{"formula": "CaPdO3", "sg": "Cmcm", "case": "neutral V_Ca defect, 30-atom supercell, referenced to the pure elements", "xc": "GGA-PBEsol", "defect formation energy [eV]": 7.9}
{"formula": "HfNi2Si2", "sg": "I4/mmm", "case": "Fe substituting for Si, 1 in 10", "xc": "GGA-PBEsol", "D(E) averaged from about 0.4 eV below to about 0.4 eV above E_F [states/eV per atom]": 0.618, "spin polarisation near the Fermi level [%]": -0.05, "total magnetic moment per cell [μ_B]": 0.648, "max. atomic spin moment m_s [μ_B]": 0.678}
{"formula": "MgIn7La4Pt2Li2", "sg": "P1", "xc": "r²SCAN", "D(E) averaged from about 0.4 eV below to about 0.4 eV above E_F [states/eV per atom]": 0.597}
{"formula": "Au4In3Sn3Sb2", "sg": "Cm", "case": "neutral V_Sb defect (site 2 of 2), 36-atom supercell, referenced to the pure elements", "xc": "vdW-DF-C09", "remark": "doubtful: it includes the strain energy of another functional's geometry", "defect formation energy [eV]": 0.2}
{"formula": "(001) TiNb2Ge6 surface", "sg": "C222", "case": "6.8 Å thick layer", "xc": "HISS", "calculated band gap E_g [eV]": 0.0}
{"formula": "SnTe", "sg": "Pnma", "xc": "rev-vdW-DF2", "volume [Å3/atom]": 32, "experimental value": "SnTe (Fm-3m): volume 31.55 Å³/atom (diffraction)"}
{"formula": "VNbO4", "sg": "Pmma", "xc": "HSE", "calculated band gap E_g [eV]": 1.6}
{"formula": "(11-20) In2AlN3 surface", "sg": "P-3m1", "case": "6.3 Å thick layer", "xc": "r²SCAN", "average nearest-neighbor distance [Å]": 2.037, "slab thickness d between the centres of the outermost atoms [Å]": 4.980, "shortest nearest-neighbor distance [Å]": 1.851}
{"formula": "(100) InGa4As2Sb3 surface", "sg": "I-4m2", "case": "6.4 Å thick layer", "xc": "HSE", "calculated lowest direct band-gap energy E_dir [eV]": 0.626}
{"formula": "Ta4Mo5", "sg": "Fmmm", "xc": "EAM (force field)", "volume [Å3/atom]": 17}
{"formula": "GaB2As2Sb", "sg": "Cm", "xc": "HSE12s", "D(E) averaged from about 0.4 eV below to about 0.4 eV above E_F [states/eV per atom]": 0.049}
{"formula": "(100) V5Al2 surface", "sg": "C2/m", "case": "9.1 Å thick layer", "xc": "LDA", "D(E) averaged from about 0.2 eV below to about 0.2 eV above E_F [states/eV per atom]": 1.035}